First-principles data

With PBE, we obtain for B1 lithium chloride a computed VBM–CBM gap of 6.23 eV. Experimentally, it has a band gap of 9.5 eV (approximate, exciton absorption not clearly separated, optical absorption).
Calculations on SnGe2O6 (P1) (P1 order with 67% unlike pairs) with rigid-ion Morse (force field) yield an E − E(C2 order, 67% unlike pairs) of 0.007 meV atom⁻¹.
Calculations on HfSnS4 (P3m1) with PET-OMat-S+D3(BJ) (machine-learned potential) yield a mean atomic volume of 22.2 Å³/atom.
With LDA, we obtain for MnTiS2Br2 (Pmm2) a net spin moment of 0.62 μ_B/atom.
With PBEsol, we obtain for α-quartz GeO2 (P3221) (remark: without LO-TO splitting) a highest phonon wavenumber at q = 0 (without LO–TO splitting) of 902 cm-1. As measured, GeO2 (P3221) has a highest zone-centre phonon of 960 cm⁻¹ (Raman).
With WC, we obtain for PdRu5GeSi5 (P4mm) (remark: doubtful: it includes the strain energy of another functional's geometry) a ΔHf of -0.40 eV atom⁻¹.
With rev-vdW-DF2, we obtain for NiN6H12O4 (C2/m) (+2.4% uniaxial strain along [010]) (remark: doubtful) a me* of 5.59 m₀.
With PET-OMAD-S (machine-learned potential), we obtain for Hf4Ti2C3N3 (Pm) a bulk modulus B of 240 GPa.
Calculations on fcc nickel with revPBE yield a DOS near EF (about ±0.2 eV) of 1.583 states/eV per atom, a ⟨vF⟩ of 2.942 10⁵ m/s, a degree of spin polarisation around EF of -78.60 % and a maximum spin magnetic moment on a single atom of 0.653 Bohr magnetons. Measurements on it find an ordered moment of 0.6 μB (fcc, for Ni, 0 K, neutron diffraction).
With PBE, we obtain for YAl4N5 (R-3m) (-1% biaxial strain in the (10-10) plane) a c-axis lattice parameter of 36.53 angstrom, a theoretical density of 4.652 g/cm3, an avg. NN distance rNN of 2.086 angstrom, a shortest Y nearest-neighbour distance of 2.297 angstrom, a largest Y–ligand distance in the first coordination shell of 2.304 angstrom and a (10-10) out-of-plane strain of 0.591 %.
With LDA (VWN), we obtain for MnNbO4 (Cmmm) (remark: not the ground state) a maximum spin magnetic moment on a single atom of 3.320 Bohr magnetons.
With r2SCAN, we obtain for β-NaFeO2-type zinc germanium nitride a theoretical density of 6.074 g/cm3, an avg. NN distance rNN of 1.898 angstrom, an a of 5.447 angstrom, a b-axis length of 6.425 angstrom, a c-axis lattice parameter of 5.188 angstrom and a minimum distance from Zn to any other atom of 2.026 angstrom. Measurements on it find a = 5.45 Å (powder, neutron diffraction, on the paper's own axes).
Calculations on RuAl2 (I4/mmm) (at 20 GPa) with PET-OMat-S (machine-learned potential) yield a mean atomic volume of 12.7 Å³/atom.
With MACE-MPA-0 (machine-learned potential), we obtain for Ba7CaZr8O24 (Pm-3m) (remark: without LO-TO splitting) a highest phonon wavenumber at q = 0 (without LO–TO splitting) of 764 cm-1.
With PBEsol, we obtain for Ir2GeSi2 (I4/mmm) a DOS near EF (about ±0.2 eV) of 0.375 states/eV per atom.
With LDA, we obtain for InGa2AlO6 (R3) a single-crystal elastic constant C33 of 334.9 GPa, a single-crystal elastic constant C44 of 85.59 GPa, a Poisson's ratio νH in the Hill approximation of 0.310, a vL (polycrystal) of 7.444 km/s, a polycrystalline transverse sound velocity of 3.908 km/s and a Debye temperature from elastic constants of 606.2 K.
With LDA, we obtain for GaBP2 (P3m1) a single-crystal elastic constant C33 of 325.3 GPa and a single-crystal elastic constant C44 of 69.90 GPa.
Calculations on L10 AuCu (P4/mmm) (+1% biaxial strain in the (001) plane) with rev-vdW-DF2 yield a min. optical phonon freq. at Γ (imag. as negative) of 149.4 cm-1.
Calculations on CaSrSn2O6 (Amm2) with HSE06@PBE yield a computed smallest valence-to-conduction band gap at the same k-point of 4.047 eV.
Calculations on TiBi2AlO6 (R-3) (-1.2% biaxial strain in the (0001) plane) with PBEsol yield a computed VBM–CBM gap of 0.00 eV.
With PBEsol, we obtain for CuAu-ordered Ga2AsSb an avg. NN distance rNN of 2.531 angstrom, an a of 4.181 angstrom, a c-axis lattice parameter of 5.895 angstrom and a mean distance between the gallium site and the 4 closest atoms of 2.559 angstrom.
With TPSS, we obtain for Fe3Co5 (Pmm2) a net spin moment of 2.00 μ_B/atom.
With PBEsol, we obtain for ZrTiN2 (Cmmm) (-1% biaxial strain in the (010) plane) a DOS near EF (about ±0.4 eV) of 0.371 states/eV per atom, a strain energy of 3.742 meV atom⁻¹ and a mean in-plane stress σ∥ (positive = tensile) of -5.575 GPa.
Calculations on Al3S4 (Fd-3m) with vdW-DF-C09 yield a DOS near EF (about ±0.4 eV) of 0.234 states/eV per atom.